Task: estimate the evGW0 result for pyrite-type ruthenium disulphide (#205) (r2SCAN-optimized structure).
Answer: computed band-gap energy 1.19 eV
When it is measured, the band gap is 1.3 eV.

Task: estimate the G₀W₀@r2SCAN result for rock-salt lutetium mononitride (r2SCAN-optimized structure).
Answer: computed band-gap energy 0.91 eV
When it is measured, the band gap is 1.55 eV (rock-salt).

Q: What does hybrid DFT (HSE06) give for Ba3CoON2 (P4/mmm)?
A: The computed band-gap energy is 1.86 eV.

Task: estimate the GW (G₀W₀@r2SCAN) result for Sr2VN3 (strontium vanadium nitride) (#15).
Answer: computed band-gap energy 2.54 eV

Task: estimate the GW (G₀W₀@r2SCAN) result for half-Heusler ScPdSb (#216).
Answer: computed band-gap energy 0.39 eV
When ScPdSb (F-43m) is measured, the band gap is 0.23 eV.

Task: estimate the DFT (r2SCAN) result for calcium nickel nitride (#123).
Answer: computed band-gap energy 0.15 eV

Task: estimate the MS2 result for hexaindium heptasulfide (#11).
Answer: computed band-gap energy 0.41 eV
Measurements on it find a band gap of 0.64 eV (single crystal, electrical conductivity and Hall coefficient against temperature).

Q: What does GW (G₀W₀@r2SCAN) give for CuTaS3 (copper tantalum sulfide) (#62)?
A: The computed band-gap energy is 1.17 eV.
In the lab, CuTaS3 (Pnma) shows a band gap of 1.24 eV (photoluminescence).

Q: What does hybrid DFT (HSE06) give for Cs4PaO5 (I4)?
A: The computed band-gap energy is 0.62 eV.

Q: What does GW (G₀W₀@r2SCAN) give for AgCuCdSiS4 (#82)?
A: The computed band-gap energy is 2.18 eV.

Q: What does hybrid DFT (HSE06) give for ScNb6Cl18 (R-3)?
A: The computed band-gap energy is 0.70 eV.

Q: What does GW (G₀W₀@HSE06) give for Ba3Cu2Zn2As4 (barium copper zinc arsenide) (#164)?
A: The computed band-gap energy is 0.65 eV.

Q: What does G₀W₀@r2SCAN give for CsCuZrS3 (cesium copper zirconium sulfide) (#63) (r2SCAN-optimized structure)?
A: The computed band-gap energy is 1.73 eV.
In experiments on it, the band gap is 1.42 eV (diffuse reflectance).

Q: What does DFT (r2SCAN) give for Ca5Ge2P (#140)?
A: The computed band-gap energy is 0.45 eV.

Q: What does hybrid DFT (HSE06) give for CsZnFe2Cl8 (C2/m)?
A: The computed band-gap energy is 0.39 eV.

Task: estimate the hybrid DFT (HSE06) result for CuPdS4 (copper palladium sulfide) (#2).
Answer: computed band-gap energy 0.00 eV

Task: estimate the GW (G₀W₀@HSE06) result for rock-salt cadmium(II) oxide.
Answer: computed band-gap energy 1.42 eV
In experiments on it, the optical gap is 2.1 eV (mostly optical gaps, may exceed electronic gap).

Q: What does hybrid DFT (HSE06) give for Ca6Tc2N6H (#148)?
A: The computed band-gap energy is 0.25 eV.

Task: estimate the G₀W₀@r2SCAN, plus r2SCAN's shift by spin-orbit coupling result for BaV2O6·H2O (#19) (r2SCAN-optimized structure).
Answer: computed band-gap energy 5.38 eV

Q: What does hybrid DFT (HSE06) give for Li3Ce2MnS6 (C2/m)?
A: The computed band-gap energy is 1.40 eV.

Task: estimate the hybrid DFT (HSE06) result for vanadium monotelluride (#129).
Answer: computed band-gap energy 0.64 eV

Q: What does GW (G₀W₀@r2SCAN) give for NaCuSe (sodium copper selenide) (#129)?
A: The computed band-gap energy is 1.44 eV.

Q: What does hybrid DFT (HSE06) give for Rb3ZrF8 (I-42m)?
A: The computed band-gap energy is 0.21 eV.

Q: What does GW (G₀W₀@r2SCAN) give for AgInTe2 (I-42d)?
A: The computed band-gap energy is 1.11 eV.
As measured, AgInTe2 (I-42d) has a band gap of 1.03 eV.